First-principles data

UPt4Sn (F-43m) by DFT (r2SCAN) → net spin moment 0.4 Bohr magnetons per atom
A-type lanthanum(III) oxide by hybrid DFT (HSE06) → lattice parameter along the a axis 3.919 Å, lattice parameter c 6.139 Å, crystallographic density Dx 6.626 g/cm³, mean nearest-neighbour distance 2.430 Å, average distance from La to its 7 nearest neighbors 2.527 Å; vs measured: a = 3.93, c = 6.12 Å (hexagonal La2O3 type, X-ray diffraction), density 6.51 g/cm³ (hexagonal, X-ray)
ZrNbMo2Ge2 (Pmn21) by DFT (r2SCAN) → cell volume per atom 17 Å^3/atom
SrCuSi₂ (No. 63) by DFT (PBEsol) → cell volume per atom 19 Å^3/atom
LiCo2Si (Fm-3m) by rMS-RPBEl → ΔHf -0.4 eV/atom
Fe₃Ni (No. 12) by DFT (PBEsol) → net spin moment 1.8 Bohr magnetons per atom
Ge₂SeTe, two-dimensional crystal, bilayer, 180° twist, Se on top of Te by rev-vdW-DF2 → lattice parameter along the a axis 3.935 Å, mean nearest-neighbour distance 2.689 Å, thickness between the outermost atoms 13.27 Å, spacing d between monolayer centers in the bilayer 7.963 Å
A15 V₃Ir by MACE-MPA-0 (machine-learned potential) → cell volume per atom 13 Å^3/atom; vs measured: volume 13.70 Å³/atom (diffraction)
aluminium monotelluride (No. 225) by DFT (r2SCAN) → crystallographic density Dx 5.150 g/cm³, mean nearest-neighbour distance 2.921 Å, lattice parameter along the a axis 5.842 Å, average distance from Al to its 6 nearest neighbors 2.921 Å
Zr₆PtPd (No. 200) by DFT (PBEsol) → ΔHf -0.5 eV/atom
VCrW6 (Pmmm), 1 + 1 superlattice by DFT (LDA) → electronic density of states near the Fermi level (within about 0.4 eV) 0.519 states/eV per atom
In₂Ga₂PN₂Sb (No. 81), superlattice period 2 + 2 by DFT (PBEsol) → electronic density of states near the Fermi level (within about 0.4 eV) 0.211 states/eV per atom